Calculated properties

Ga$_2$Mg$_2$O$_2$Se$_3$ in P$\bar{3}$m1, no. 164 | SevenNet-l3i5+D3(BJ) (machine-learned potential) | formation energy per atom: -1.36 eV/atom
Al$_3$Co$_2$Rh$_3$ in P4/mmm, no. 123 | PET-OMat-S (machine-learned potential) | formation energy per atom: -0.61 eV/atom
antimony telluride in Fdd2, no. 43 | PBEsol | formation energy per atom: -0.04 eV/atom [lab value: Sb2Te3 (R-3m): formation enthalpy -59.05 kJ/mol, or -0.1224 eV/atom (powder, 298 K, EMF with glycerol electrolyte)]
Ga$_2$OTi$_6$ in Fm$\bar{3}$m, no. 225 | HSE06 | formation energy per atom: -0.92 eV/atom
P$_4$Sc$_5$Se in R$\bar{3}$m, no. 166 | PET-MAD-S 1.6 (machine-learned potential) | formation energy per atom: -1.76 eV/atom
W2VReS8 in Imm2 | PBEsol (remark: doubtful: it includes the strain energy of another functional's geometry) | formation energy per atom: -0.95 eV/atom
ScSb in P4/mmm | r²SCAN | formation energy per atom: -0.68 eV/atom [lab value: ScSb (Fm-3m): formation enthalpy -224 kJ/mol, or -1.161 eV/atom (298 K, direct synthesis calorimetry)]
Bi$_4$O$_{12}$ScY$_3$ in Pm, no. 6 | r2SCAN+D3(BJ) | formation energy per atom: -2.47 eV/atom
Mg3Hg4Se7 in R3m, R3m order with 29% unlike pairs | HSE06 | formation energy per atom: -0.78 eV/atom
Hf3NiO in Cmcm | r2SCAN+rVV10 (remark: doubtful: it includes the strain energy of another functional's geometry) | formation energy per atom: -1.40 eV/atom
CuHf$_2$Sb$_3$ in P$\bar{4}$m2, no. 115 | rev-vdW-DF2 | formation energy per atom: -0.32 eV/atom
Ba2Ru4As3P in Amm2 | SevenNet-l3i5 (machine-learned potential) | formation energy per atom: -0.78 eV/atom